{"compound": "As1 Ga3 In1 P1 Sb2", "space_group": "Pmm2", "method": "PET-MAD-S 1.6 (machine-learned potential)", "modulus of rigidity (Hill average) [GPa]": 32.22, "polycrystalline Young's modulus (Hill) [GPa]": 80.92, "ω_max(Γ) of the simulation cell [1/cm]": 310.7, "E_mix (ref. InGa3PAs3 and InGa3PSb3, both Pmm2) [meV atom⁻¹]": 28.83, "Poisson's ratio (Hill)": 0.256, "theoretical Vickers hardness (Hv, empirical model) [GPa]": 4.865}
{"compound": "intermetallic Ti6FeRuRh4", "space_group": "I4/mmm", "method": "SevenNet-l3i5 (machine-learned potential)", "remark": "doubtful: it relaxed to a cell whose proportions differ from the given one's by over 8%", "modulus of rigidity (Hill average) [GPa]": 29.23, "polycrystalline Young's modulus (Hill) [GPa]": 83.12, "ω_max(Γ) of the simulation cell [1/cm]": 293.4, "E_mix (ref. Ti3FeRh2 and Ti3RuRh2, both P4/mmm) [meV atom⁻¹]": 1.407, "Poisson's ratio (Hill)": 0.422, "longitudinal sound speed in the polycrystalline material [km/s]": 5.177}
{"compound": "calcium yttrium titanium oxide CaY2TiO6", "space_group": "R3", "method": "MACE-MPA-0 (machine-learned potential)", "modulus of rigidity (Hill average) [GPa]": 56.76, "polycrystalline Young's modulus (Hill) [GPa]": 147.5, "C11 [GPa]": 234.0, "C12 [GPa]": 115.8, "C13 [GPa]": 70.15, "C33 [GPa]": 160.7}
{"compound": "As2 Ga1 In2 Sb1", "space_group": "I-4m2", "method": "PBEsol", "modulus of rigidity (Hill average) [GPa]": 25.68, "polycrystalline Young's modulus (Hill) [GPa]": 66.39, "C11 [GPa]": 91.60, "C12 [GPa]": 26.75, "C13 [GPa]": 41.54, "C33 [GPa]": 76.90}
{"compound": "ordered GaP0.5As0.5", "space_group": "P2_1/m", "method": "PET-OMAD-S (machine-learned potential)", "modulus of rigidity (Hill average) [GPa]": 36.53, "polycrystalline Young's modulus (Hill) [GPa]": 92.36, "Poisson's ratio (Hill)": 0.264, "theoretical Vickers hardness (Hv, empirical model) [GPa]": 5.515, "longitudinal sound speed in the polycrystalline material [km/s]": 4.912, "transverse sound velocity vt of the polycrystalline aggregate [km/s]": 2.780}
{"compound": "intermetallic Cu6AuAl", "space_group": "P-6m2", "method": "PET-OMAD-S (machine-learned potential)", "modulus of rigidity (Hill average) [GPa]": 45.78, "polycrystalline Young's modulus (Hill) [GPa]": 124.4, "C11 [GPa]": 213.0, "C12 [GPa]": 127.2, "C13 [GPa]": 99.76, "C33 [GPa]": 240.0}
{"compound": "cesium gallium bromide CsGaBr3", "space_group": "P-1", "method": "PBEsol", "modulus of rigidity (Hill average) [GPa]": 2.86, "polycrystalline Young's modulus (Hill) [GPa]": 7.61, "ω_max(Γ) of the simulation cell [1/cm]": 301.4, "Poisson's ratio (Hill)": 0.330, "longitudinal sound speed in the polycrystalline material [km/s]": 1.720, "transverse sound velocity vt of the polycrystalline aggregate [km/s]": 0.867}
{"compound": "Ru4Al9In3", "space_group": "P2/m", "method": "PBEsol", "modulus of rigidity (Hill average) [GPa]": 65.95, "polycrystalline Young's modulus (Hill) [GPa]": 165.5, "ω_max(Γ) of the simulation cell [1/cm]": 406.0, "Poisson's ratio (Hill)": 0.255, "longitudinal sound speed in the polycrystalline material [km/s]": 5.939, "transverse sound velocity vt of the polycrystalline aggregate [km/s]": 3.407}
{"compound": "strontium oxide (SrO)", "space_group": "P6_3/mmc", "system": "initial structure: wurtzite", "method": "LDA", "modulus of rigidity (Hill average) [GPa]": 26.62, "polycrystalline Young's modulus (Hill) [GPa]": 72.20, "ΔE relative to the B1 phase [meV atom⁻¹]": 94.07, "Poisson's ratio (Hill)": 0.356, "experimental value": "SrO (Fm-3m): shear modulus 58.7 GPa, Poisson's ratio 0.212 (300 K, Hill average of single-crystal elastic constants); SrO (cubic, Fm-3m): Young's modulus 143 GPa (polycrystal, 293 K, isotropic average from single-crystal data)"}
{"compound": "Li4SrBi2", "space_group": "R-3m", "method": "PET-OMAD-S (machine-learned potential)", "modulus of rigidity (Hill average) [GPa]": 21.48, "polycrystalline Young's modulus (Hill) [GPa]": 50.57, "C11 [GPa]": 65.08, "C12 [GPa]": 10.23, "C13 [GPa]": 8.20, "C33 [GPa]": 52.75}
{"compound": "intermetallic PtPdCoNi", "space_group": "Imma", "method": "PET-OMat-S (machine-learned potential)", "modulus of rigidity (Hill average) [GPa]": 86.70, "polycrystalline Young's modulus (Hill) [GPa]": 223.4, "ω_max(Γ) of the simulation cell [1/cm]": 250.5, "Poisson's ratio (Hill)": 0.288, "longitudinal sound speed in the polycrystalline material [km/s]": 4.719, "transverse sound velocity vt of the polycrystalline aggregate [km/s]": 2.574}
{"compound": "cadmium mercury zinc selenide CdHg2Zn2Se5", "space_group": "Imm2", "method": "PBEsol", "modulus of rigidity (Hill average) [GPa]": 18.68, "polycrystalline Young's modulus (Hill) [GPa]": 50.46, "Poisson's ratio (Hill)": 0.351, "longitudinal sound speed in the polycrystalline material [km/s]": 3.497, "transverse sound velocity vt of the polycrystalline aggregate [km/s]": 1.676, "elastic Debye temperature θD [K]": 189.5}
{"compound": "nickel niobium vanadium oxide NiNbVO6", "space_group": "P1", "method": "r²SCAN", "modulus of rigidity (Hill average) [GPa]": 36.44, "polycrystalline Young's modulus (Hill) [GPa]": 98.29, "largest on-site spin moment [μ_B]": 1.674, "Poisson's ratio (Hill)": 0.349, "longitudinal sound speed in the polycrystalline material [km/s]": 5.696, "transverse sound velocity vt of the polycrystalline aggregate [km/s]": 2.745}
{"compound": "intermetallic Rh7Al", "space_group": "Fm-3m", "method": "PET-MAD-S 1.6 (machine-learned potential)", "modulus of rigidity (Hill average) [GPa]": 134.3, "polycrystalline Young's modulus (Hill) [GPa]": 338.8, "C11 [GPa]": 365.2, "C12 [GPa]": 172.5, "C44 [GPa]": 167.7, "Poisson's ratio (Hill)": 0.262}
{"compound": "potassium lanthanum hafnium oxide KLaHf2O6", "space_group": "P4/mmm", "method": "SevenNet-0 (machine-learned potential)", "modulus of rigidity (Hill average) [GPa]": 87.63, "polycrystalline Young's modulus (Hill) [GPa]": 224.0, "C11 [GPa]": 306.8, "C12 [GPa]": 78.62, "C13 [GPa]": 102.4, "C33 [GPa]": 340.8}
{"compound": "B2 YAg", "method": "PET-OMAD-S (machine-learned potential)", "modulus of rigidity (Hill average) [GPa]": 27.64, "polycrystalline Young's modulus (Hill) [GPa]": 72.99, "C11 [GPa]": 92.87, "C12 [GPa]": 55.18, "C44 [GPa]": 35.73, "Poisson's ratio (Hill)": 0.320, "experimental value": "C11 102.4 GPa (300 K, experiment quoted from Morris et al. 2004), C12 54 GPa (300 K, experiment quoted from Morris et al. 2004), C44 37.2 GPa (300 K, experiment quoted from Morris et al. 2004)"}